[hybrid DFT (HSE06)] Be4CdZn3S8 in P3m1: calculated smallest direct gap = 3.293 eV
[MS0] lithium copper aluminum sulfide (LiCuAl2S4) in I-4: energy of formation = -1.19 eV/atom
[DFT (r2SCAN)] InAlB2As4 in Pmm2, at the lattice parameters of InAlB2P4: mean distance to the nearest neighbour = 2.150 Å, mean distance from the As site to its first shell of neighbours = 2.126 Å
[r2SCAN+SOC] lanthanum zirconium copper antimonide (LaZrCu2Sb2) in P-3m1: volume = 21.8 Å³/atom
[DFT (LDA)] TeSeO4 in Pmc21 (remark: doubtful: it includes the strain energy of another functional's geometry): energy of formation = -1.05 eV/atom
[DFT (PBEsol)] RbKTl2Cu4Te4 in C2/m: lowest optical phonon at the zone centre (negative if imaginary) = 28.98 cm⁻¹
[DFT (PBEsol)] ScPd2Zn3 intermetallic in P6/mmm: elastic constant C33 = 245.4 GPa, elastic constant C44 = 45.65 GPa, Drude plasma energy (mean over directions) = 5.971 eV, Drude plasma energy (in the basal plane) = 5.293 eV, Drude plasma energy (along c) = 7.136 eV, resistivity times mean free path, ρλ (mean over directions) = 9.416 10⁻¹⁶ Ω m²
[DFT (PBEsol)] barium phosphide (BaP3) in C2/m: lowest optical phonon at the zone centre (negative if imaginary) = 64.65 cm⁻¹
[HSE12] cadmium(II) selenide in P42/mnm, applied [110]–[001] shear of +1.2%: calculated band gap = 1.95 eV; vs experimental value: unstrained CdSe (phase not stated): band gap 1.74 eV (bulk material)
[DFT (PBEsol)] scandium copper oxide (Sc3CuO6) in P-1, ε_biax = -1.5% in the (010) plane: volume = 10.4 Å³/atom
[WC] GaAl2As3 in C2221, on the lattice of GaAl2P3: calculated smallest direct gap = 1.257 eV
[DD-r2SCANH] barium calcium tungsten oxide in C2/m, under uniaxial strain of +2% in the [001] direction: calculated smallest direct gap = 5.285 eV; vs experimental value: unstrained Ba2CaWO6 (I4/m): optical gap 3.6 eV (at room temperature, from the onset of optical absorption)
[GW (G0W0 from r2SCAN)] CoAsO4 in C2/m, 6 GPa: calculated smallest direct gap = 3.221 eV
[revPBE0] half-Heusler TiPdGe, ε_biax = +0.75% in the (110) plane: calculated band gap = 1.57 eV
[hybrid DFT (HSE06)] tin germanide (Sn3Ge2) in Imm2, 2 GPa: density of states within about 0.2 eV of the Fermi level = 0.025 states/eV per atom
[DFT (LDA)] Zr3MoIr2 intermetallic in Cmmm: density of states within about 0.2 eV of the Fermi level = 0.480 states/eV per atom
[DFT (r2SCAN)] BaSnSb2O8 in P-3m1: lowest optical phonon at the zone centre (negative if imaginary) = -99.08 cm⁻¹, mean electronic relative permittivity = 3.313, long-wavelength refractive index (mean over directions) = 1.820
[PET-OMat-S (machine-learned potential)] In2Ga3As3Bi2 in R3m: elastic constant C44 = 19.23 GPa, Poisson's ratio (Hill average) = 0.297, longitudinal speed of sound in a polycrystal = 3.356 km/s, transverse speed of sound in a polycrystal = 1.803 km/s, elastic Debye temperature = 192.9 K
[DFT (PBEsol)] calcium gold aluminum germanide (CaAuAl4Ge2) in R-3m: energy of formation = -0.43 eV/atom
[DFT (PBEsol)] W4Ti3 in R3m: density of states within about 0.2 eV of the Fermi level = 1.030 states/eV per atom, shear modulus (Hill average) = 78.95 GPa, Young's modulus (Hill average) = 211.4 GPa, elastic constant C11 = 329.6 GPa, elastic constant C12 = 167.2 GPa, elastic constant C13 = 157.7 GPa
[PET-OMAD-S+D3(BJ) (machine-learned potential)] KLi2P in R-3m: bulk modulus = 25 GPa
[hybrid DFT (HSE06)] InGa3N3As in P3m1 (remark: doubtful: it includes the strain energy of another functional's geometry): energy of formation = -0.14 eV/atom
[DFT (PBEsol)] Li2ZnSiSe2S2 in C2: energy of formation = -0.93 eV/atom
[SCAN] CaCdGa3 intermetallic in F222: density of states within about 0.4 eV of the Fermi level = 0.226 states/eV per atom